crystal  symmetry  system  functional  remark  result  lab value
AgAsS2  R-3m  -  MACE-MPA-0 (machine-learned potential)  -  elastic stiffness constant C44 15.06 GPa; Hill-averaged Poisson ratio 0.359; isotropic aggregate VP 4.303 km/s; polycrystalline shear wave velocity 2.020 km/s; ΘD (elastic) 252.2 K  -
rock-salt TaC  Fm-3m  -  PBE  -  elastic stiffness constant C44 187.1 GPa; Hill-averaged Poisson ratio 0.220; isotropic aggregate VP 6.605 km/s; polycrystalline shear wave velocity 3.959 km/s; ΘD (elastic) 585.4 K  C44 153 GPa (B1, single crystal, ultrasonics), Poisson's ratio 0.24 (face centered cubic), Debye temperature 590 K (rock salt, powder, calorimetric, specific heat)
ScTi6Mo  P-6m2  -  PET-OMAD-S (machine-learned potential)  -  elastic stiffness constant C44 23.90 GPa  -
Sr2Hg4CdSn  R-3m  -  PET-OMAD-S (machine-learned potential)  -  elastic stiffness constant C44 8.10 GPa  -
Ga2AlBN4  P3m1  -  PET-OMAD-S (machine-learned potential)  -  elastic stiffness constant C44 97.15 GPa  -
InGaS2  P-6m2  -  MACE-MPA-0+D3(BJ) (machine-learned potential)  -  elastic stiffness constant C44 13.42 GPa  -
TaNbN2  P-6m2  -  PET-OMat-S (machine-learned potential)  -  elastic stiffness constant C44 181.8 GPa; Hill-averaged Poisson ratio 0.277; isotropic aggregate VP 7.046 km/s; polycrystalline shear wave velocity 3.913 km/s; ΘD (elastic) 586.3 K  -
wurtzite CuCl  P63mc  -  SevenNet-0 (machine-learned potential)  -  elastic stiffness constant C44 10.15 GPa; Hill-averaged Poisson ratio 0.409; isotropic aggregate VP 4.257 km/s; polycrystalline shear wave velocity 1.672 km/s; ΘD (elastic) 208.5 K  CuCl (sphalerite, F-43m): Debye temperature 240 K (300 K); CuCl (zincblende, F-43m): Poisson's ratio 0.396 (Hill average from single-crystal stiffnesses, ultrasonic pulse), longitudinal speed of sound 3.512 km/s (Hill average from single-crystal stiffnesses, ultrasonic pulse), transverse speed of sound 1.456 km/s (Hill average from single-crystal stiffnesses, ultrasonic pulse)
In4GaAs2Bi3  I-4m2  -  SevenNet-0 (machine-learned potential)  -  elastic stiffness constant C44 16.01 GPa  -
PbSnS2  P4/mmm  -  PW91  doubtful  elastic stiffness constant C44 20.10 GPa; Hill-averaged Poisson ratio 0.264; isotropic aggregate VP 3.956 km/s; polycrystalline shear wave velocity 2.242 km/s; ΘD (elastic) 250.6 K  -
Al4C2Si  R3m  -  PET-MAD-S 1.6 (machine-learned potential)  doubtful: it relaxed to a cell whose proportions differ from the given one's by over 8%  elastic stiffness constant C44 17.14 GPa  -
Na3Li3P2  P3m1  -  PBE  -  elastic stiffness constant C44 7.03 GPa  -
SrHg  Pm-3m  -  PBE  -  elastic stiffness constant C44 17.32 GPa; Hill-averaged Poisson ratio 0.269; isotropic aggregate VP 2.547 km/s; polycrystalline shear wave velocity 1.433 km/s; ΘD (elastic) 148.8 K  -
rock-salt zirconium mononitride  Fm-3m  -  PBEsol  -  elastic stiffness constant C44 121.8 GPa; Hill-averaged Poisson ratio 0.252; isotropic aggregate VP 8.078 km/s; polycrystalline shear wave velocity 4.649 km/s; ΘD (elastic) 675.3 K  C44 138 GPa (rock salt), Poisson's ratio 0.22 (sound velocity), Debye temperature 515 K (B1, calorimetric, computed per mole of metal atoms, not per mole of all atoms, low-temperature specific heat)
CaCdAsBr  P-6m2  on the lattice of CaCdAsCl  PBEsol  -  elastic stiffness constant C44 7.41 GPa; Hill-averaged Poisson ratio 0.431  -
InScSe3  P63/mmc  -  PBE  -  elastic stiffness constant C44 20.86 GPa; Hill-averaged Poisson ratio 0.387  -
HgZnSTe  P3m1  -  Stillinger-Weber (force field)  -  elastic stiffness constant C44 21.65 GPa; Hill-averaged Poisson ratio 0.336; isotropic aggregate VP 3.809 km/s; polycrystalline shear wave velocity 1.893 km/s; ΘD (elastic) 211.8 K  -
HfPt  Pm-3m  on the lattice of HfRu  PBE  -  elastic stiffness constant C44 69.27 GPa; Hill-averaged Poisson ratio 0.428  -
Ti  Fm-3m  -  PBE  -  elastic stiffness constant C44 59.64 GPa; Hill-averaged Poisson ratio 0.348; isotropic aggregate VP 5.892 km/s; polycrystalline shear wave velocity 2.845 km/s; ΘD (elastic) 368.1 K  Ti (P63/mmc): Poisson's ratio 0.32 (polycrystal, 295 K), transverse speed of sound 3125 m/s (298 K); Ti (hcp, P63/mmc): longitudinal speed of sound 6.067 km/s (polycrystal, textured rolled and annealed plate); Ti (phase not stated): Debye temperature 420 K (mostly from low-temperature calorimetry)
AlNb  P4/mmm  same cell size and shape as AlMn  PET-OMat-S (machine-learned potential)  -  elastic stiffness constant C44 215.4 GPa; Hill-averaged Poisson ratio 0.356; isotropic aggregate VP 8.090 km/s; polycrystalline shear wave velocity 3.826 km/s; ΘD (elastic) 541.1 K  -
In3BP4  P-43m  -  PBEsol+D3(BJ)  -  elastic stiffness constant C44 52.99 GPa; Hill-averaged Poisson ratio 0.293; Vickers hardness predicted by an empirical model 6.155 GPa; isotropic aggregate VP 5.426 km/s; polycrystalline shear wave velocity 2.935 km/s; ΘD (elastic) 353.4 K  -
fluorite-type SnO2  Fm-3m  on the lattice of ZrO2  r2SCAN  -  elastic stiffness constant C44 12.88 GPa; Hill-averaged Poisson ratio 0.370  unstrained SnO2 (P42/mnm): Poisson's ratio 0.29 (single crystal, Voigt-Reuss-Hill average of ultrasonic elastic constants)
trigonal Te  P3121  -  PET-OMat-S (machine-learned potential)  doubtful: it relaxed to a cell whose proportions differ from the given one's by over 8%  elastic stiffness constant C44 22.70 GPa; Hill-averaged Poisson ratio 0.294; isotropic aggregate VP 2.564 km/s; polycrystalline shear wave velocity 1.384 km/s; ΘD (elastic) 140.4 K  C44 32.7 GPa (single crystal), Poisson's ratio 0.33 (hexagonal), longitudinal speed of sound 2610 m/s (hexagonal, 293 K), transverse speed of sound 1.41 km/s (polycrystal, 98% dense, ultrasonic pulse-echo), Debye temperature 153 K (trigonal)
MgSnAs2  P3m1  -  revPBE  doubtful  elastic stiffness constant C44 13.88 GPa; Hill-averaged Poisson ratio 0.314; isotropic aggregate VP 3.908 km/s; polycrystalline shear wave velocity 2.034 km/s; ΘD (elastic) 218.1 K  -
Ta3MoVC5  R3m  -  PET-OMAD-S (machine-learned potential)  -  elastic stiffness constant C44 200.7 GPa  -
CoNiCu  P3m1  -  EAM (force field)  -  elastic stiffness constant C44 60.00 GPa; Hill-averaged Poisson ratio 0.302; isotropic aggregate VP 5.280 km/s; polycrystalline shear wave velocity 2.810 km/s; ΘD (elastic) 417.0 K  -
SbAuNiSn  P3m1  -  PET-OMat-S (machine-learned potential)  -  elastic stiffness constant C44 33.77 GPa; Hill-averaged Poisson ratio 0.340; isotropic aggregate VP 3.661 km/s; polycrystalline shear wave velocity 1.802 km/s; ΘD (elastic) 220.2 K  -
manganese metal  Fm-3m  -  r2SCAN  -  elastic stiffness constant C44 194.6 GPa; Hill-averaged Poisson ratio 0.294; isotropic aggregate VP 7.401 km/s; polycrystalline shear wave velocity 3.998 km/s; ΘD (elastic) 606.6 K  Mn (A12, I-43m): transverse speed of sound 3280 m/s; Mn (I-43m): Poisson's ratio 0.24 (polycrystal, derived from measured elastic moduli); Mn (cubic): Debye temperature 400 K; Mn (α, I-43m): longitudinal speed of sound 5560 m/s (293 K)
Ti2Pt2SiGe  P-4m2  -  PET-OMAD-S (machine-learned potential)  -  elastic stiffness constant C44 81.89 GPa; Hill-averaged Poisson ratio 0.327; isotropic aggregate VP 5.099 km/s; polycrystalline shear wave velocity 2.584 km/s; ΘD (elastic) 335.9 K  -
InAlPSb  P-4m2  -  MACE-MPA-0 (machine-learned potential)  -  elastic stiffness constant C44 34.80 GPa; Hill-averaged Poisson ratio 0.307; Vickers hardness predicted by an empirical model 3.877 GPa; isotropic aggregate VP 4.573 km/s; polycrystalline shear wave velocity 2.413 km/s; ΘD (elastic) 265.4 K  -
Li2MnV3O8  R3m  -  MACE-MPA-0 (machine-learned potential)  -  elastic stiffness constant C44 18.83 GPa; Hill-averaged Poisson ratio 0.377; isotropic aggregate VP 6.793 km/s; polycrystalline shear wave velocity 3.021 km/s; ΘD (elastic) 455.3 K  -
InBAsSb  P3m1  -  PBE+D3  doubtful  elastic stiffness constant C44 29.91 GPa; Hill-averaged Poisson ratio 0.260; Vickers hardness predicted by an empirical model 5.736 GPa; isotropic aggregate VP 4.488 km/s; polycrystalline shear wave velocity 2.558 km/s; ΘD (elastic) 297.4 K  -